Simulation summary

hafnium silicide (HfSi) in Cmmm, #65
functional: PET-MAD-S 1.6 (machine-learned potential)
remark: doubtful: it relaxed to a cell whose proportions differ from the given one's by over 8%
mean atomic volume: 17.5 Å³/atom
observed: HfSi (Pnma): volume 16.97 Å³/atom (diffraction)

Chevrel LiMo6S8
functional: GFN1-xTB (tight binding)
mean atomic volume: 18.1 Å³/atom

Sr4P2O in I4/mmm, #139, in the Sr4As2O lattice
functional: HSE06@PBE
calculated E_g (direct): 2.178 eV

MgGeO3 in R32, #155, under biaxial strain of -2.4% in the (0001) plane
functional: SevenNet-l3i5 (machine-learned potential)
mean atomic volume: 9.7 Å³/atom
observed: unstrained MgGeO3 (C2/c): volume 10.88 Å³/atom (293 K, diffraction)

Ta4WN4Cl4 in P3m1
functional: vdW-DF-cx
mean atomic volume: 16.6 Å³/atom

potassium aluminum telluride (KAlTe2) in P3m1, #156
functional: SevenNet-0 (machine-learned potential)
remark: without LO-TO splitting
maximum zone-center phonon frequency (no LO-TO splitting): 335 cm-1

Li6S2HCl in C2, #5
functional: LAK
calculated E_g: 3.97 eV

CaF2-type CoSi2, under biaxial strain of +0.75% in the (001) plane
functional: DFT (PBEsol)
remark: without LO-TO splitting
maximum zone-center phonon frequency (no LO-TO splitting): 349 cm-1